DFT results

With PBEsol, we obtain for ceria (CeO₂) (#225) (-4.5% biaxial strain in the (110) plane, other dimensions held) a calculated direct gap Eg,dir of 2.334 eV. In the lab, unstrained CeO2 (cubic fluorite, Fm-3m) shows a smallest direct gap of 3.27 eV (powder, UV-vis absorption).